CdI2-type SiS₂ in P3̄m1, point defect Mg_Si, doped with 6.25% magnesium
functional: HSE06 hybrid DFT
calculated largest spacing between adjacent energy levels near the Fermi level: 1.988 eV
calculated gap between the highest occupied and lowest unoccupied levels: 0.000 eV

Al6N5As in R3, Er substituting for Al (site 2 of 4), 1 in 12
functional: HSE06 hybrid DFT
remark: doubtful
calculated largest spacing between adjacent energy levels near the Fermi level: 2.752 eV

Cd2GeSe4 in I-4, As substituting for Se, 1 in 20
functional: r2SCAN+D3(BJ)
calculated largest spacing between adjacent energy levels near the Fermi level: 0.869 eV
calculated gap between the highest occupied and lowest unoccupied levels: 0.869 eV

MgHgS₂ (magnesium mercury sulfide) in R3̄m
functional: LAK
calculated largest spacing between adjacent energy levels near the Fermi level: 2.107 eV
calculated gap between the highest occupied and lowest unoccupied levels: 2.107 eV

AgGaO2 in Pna21, Ge substituting for Ga, 1 in 8
functional: r2SCAN+D3(BJ)-ATM
calculated largest spacing between adjacent energy levels near the Fermi level: 0.587 eV
calculated gap between the highest occupied and lowest unoccupied levels: 0.000 eV
observed: undoped AgGaO2 (β, Pna21): band gap = 2.1 eV

YSc₆N₇ (yttrium scandium nitride) in Immm
functional: HISS
calculated largest spacing between adjacent energy levels near the Fermi level: 1.460 eV
calculated gap between the highest occupied and lowest unoccupied levels: 1.460 eV

kesterite-type Cu₂ZnSnS₄
functional: r2SCAN meta-GGA
calculated largest spacing between adjacent energy levels near the Fermi level: 0.507 eV
calculated gap between the highest occupied and lowest unoccupied levels: 0.507 eV

AgGaBr₂I₂ in P1, point defect Ga_Ag×, 30-atom supercell
functional: HSE06 hybrid DFT
calculated largest spacing between adjacent energy levels near the Fermi level: 3.498 eV
calculated gap between the highest occupied and lowest unoccupied levels: 3.498 eV

B₈N₃P₄As in Pmm2, point defect v_B× (site 2 of 6), 64-atom supercell
functional: HSE06 hybrid DFT
calculated largest spacing between adjacent energy levels near the Fermi level: 0.853 eV
calculated gap between the highest occupied and lowest unoccupied levels: 0.000 eV

tetragonal SrTiO₃ in I4/mcm, point defect Pb_Ti, substituted fraction x = 1/8
functional: HSE06 hybrid DFT
calculated largest spacing between adjacent energy levels near the Fermi level: 3.504 eV
calculated gap between the highest occupied and lowest unoccupied levels: 3.504 eV
observed: SrTiO3 (perovskite, I4/mcm): band gap = 3.25 eV (single crystal, 8 K, time-gated photoluminescence)

BiInO₃ (bismuth indium oxide) in R3c, point defect Ti_Bi, substituted fraction x = 1/8
functional: HSE06 hybrid DFT
remark: doubtful
calculated largest spacing between adjacent energy levels near the Fermi level: 2.507 eV

SrCu₂O₄ (strontium copper oxide) in I4₁/a
functional: SCAN+rVV10
calculated largest spacing between adjacent energy levels near the Fermi level: 1.018 eV
calculated gap between the highest occupied and lowest unoccupied levels: 1.018 eV

SrTl2SnCl6 in R3, In substituting for Tl (site 2 of 2), 1 in 8
functional: M08-HX
calculated largest spacing between adjacent energy levels near the Fermi level: 5.507 eV
calculated gap between the highest occupied and lowest unoccupied levels: 5.507 eV

RbGaBr6 in P1, Cl substituting for Br (site 1 of 6), 8.33% Cl
functional: mBEEF
calculated largest spacing between adjacent energy levels near the Fermi level: 2.727 eV
calculated gap between the highest occupied and lowest unoccupied levels: 2.727 eV

Cd2Si2P3As in C2, Sn substituting for Si, 12.5% Sn
functional: B1WC
calculated largest spacing between adjacent energy levels near the Fermi level: 2.013 eV
calculated gap between the highest occupied and lowest unoccupied levels: 2.013 eV

Cs-Rb-Cd-Pb compound Cs₃RbCd₂Pb₂ in Pm, point defect Pb_Cd×, 32-atom supercell
functional: r2SCAN50
calculated largest spacing between adjacent energy levels near the Fermi level: 2.266 eV
calculated gap between the highest occupied and lowest unoccupied levels: 2.266 eV

HgZn2SSe2 in Imm2
functional: HSE06 hybrid DFT
calculated largest spacing between adjacent energy levels near the Fermi level: 1.382 eV
calculated gap between the highest occupied and lowest unoccupied levels: 1.382 eV

RbAuZnS₂ (rubidium gold zinc sulfide) in C2/m, point defect Se_S, substituted fraction x = 1/12
functional: r2SCANh
calculated largest spacing between adjacent energy levels near the Fermi level: 2.806 eV
calculated gap between the highest occupied and lowest unoccupied levels: 2.806 eV

NbCoTe₂ (niobium cobalt telluride) in P3m1, point defect v_Nb×, 36-atom supercell
functional: DD-r2SCANH
calculated largest spacing between adjacent energy levels near the Fermi level: 0.447 eV
cell spin magnetic moment: 1 μB
maximum local spin moment: 1.309 μB

BaZnO₂ (barium zinc oxide) in Cmcm
functional: mTASK
calculated largest spacing between adjacent energy levels near the Fermi level: 3.892 eV
calculated gap between the highest occupied and lowest unoccupied levels: 3.892 eV

S in P2₁2₁2₁, point defect v_S× (site 2 of 4), 32-atom supercell
functional: r2SCAN+rVV10
calculated largest spacing between adjacent energy levels near the Fermi level: 1.978 eV
calculated gap between the highest occupied and lowest unoccupied levels: 1.978 eV
observed: undoped S (orthorhombic, Fddd): band gap = 2.6 eV

In₃Al₂P₂As₃ in Imm2, point defect As_Al× (next to 4 As), 30-atom supercell
functional: HSE06 hybrid DFT
calculated largest spacing between adjacent energy levels near the Fermi level: 0.567 eV
calculated gap between the highest occupied and lowest unoccupied levels: 0.567 eV

Cd₃SeTe₂ in P6₃mc, point defect S_Te (site 2 of 2), substituted fraction x = 1/12
functional: DFT (PBEsol)
calculated largest spacing between adjacent energy levels near the Fermi level: 0.246 eV
calculated gap between the highest occupied and lowest unoccupied levels: 0.246 eV

Sc₂MnS₄ (scandium manganese sulfide) in C2/m, point defect N_S (4-fold site), substituted fraction x = 1/16
functional: HSE06 hybrid DFT
calculated largest spacing between adjacent energy levels near the Fermi level: 1.148 eV
calculated gap between the highest occupied and lowest unoccupied levels: 0.631 eV
cell spin magnetic moment: 1 μB
maximum local spin moment: 4.493 μB